Calculated properties

compound  space group  case  measured  theory  cell volume per atom [Å3/atom]
Ag₃Au₂In₃  Pmm2  under 4 GPa  -  LAK  20.2
4H-SiC  P63mc  -2.4% uniaxial strain along [0001]  unstrained SiC (R3m): volume = 10.35 Å³/atom (diffraction)  PBEsol  10.2
MoRe₃S₅Se₃  Pm  -  -  PBE+D3(BJ)  17.9
Ge₂HfSi₂Ti  F222  (001) in-plane biaxial strain of +2.4%  -  PBE  16.8
CN₄Nb₄Ta  Amm2  under 4 GPa  -  PET-OMat-S (machine-learned potential)  11.1
Mo₃S₈V  P6̄m2  -  -  rev-vdW-DF2  17.7
ceria (cerium dioxide)  Fm3̄m  +2% uniaxial strain parallel to [110]  unstrained CeO2 (Fm-3m): volume = 13.20 Å³/atom (diffraction)  r²SCAN  13.5
Al₃C₃Sc  P6₃/mmc  -  volume = 11.68 Å³/atom (diffraction)  PET-OMAD-S (machine-learned potential)  11.5
MnCr₂O₄ (manganese chromite)  F4̄3m  (001) in-plane biaxial strain of -1%  unstrained MnCr2O4 (Fd-3m): volume = 10.72 Å³/atom (diffraction)  PBEsol  10.4
GaSb  P4/mmm  at 1.5 GPa  -  PBE  24.1
SbAl2PAs2  I-4m2  at 2 GPa  -  r²SCAN  24.4
AsScSe₂Te  R3m  -  -  PBE+D3(BJ)  24.0
Mn₂Sn₂Y₃  Pbcm  -  -  PBE  23.7
AlLa₂O₆Sc  P4/mmm  under 8 GPa  -  PBE  11.8
HfSnO4  R-3m  -  -  PBEsol  10.8
F₁₂Mg₃MnRb₄  R3̄m  -  -  PBE+U  15.7
ZrTa5C6  P-3m1  -1% biaxial strain in the (0001) plane  -  r²SCAN  11.3
AgCoO₂ (silver cobalt oxide)  R3̄m  -  -  PBE  11.3
Cd₃Ga₂O₈Sn  Cm  (100) in-plane biaxial strain of +1%  -  MACE-MPA-0 (machine-learned potential)  13.5
BaO₆PbZr₂  Pmm2  (001) in-plane biaxial strain of -3%  -  LDA  13.8
Hf5TiC2N4  P-3m1  -  -  MACE-MPA-0 (machine-learned potential)  11.6
SrLaAlO₄ (SLAO)  I4mm  -  -  MACE-MPA-0 (machine-learned potential)  12.9
Al4SbAs3  P-43m  -0.75% biaxial strain in the (001) plane  -  PET-OMAD-S+D3(BJ) (machine-learned potential)  23.5
AlAs₂In₂Sb  P3m1  under 2 GPa  -  SevenNet-0 (machine-learned potential)  28.5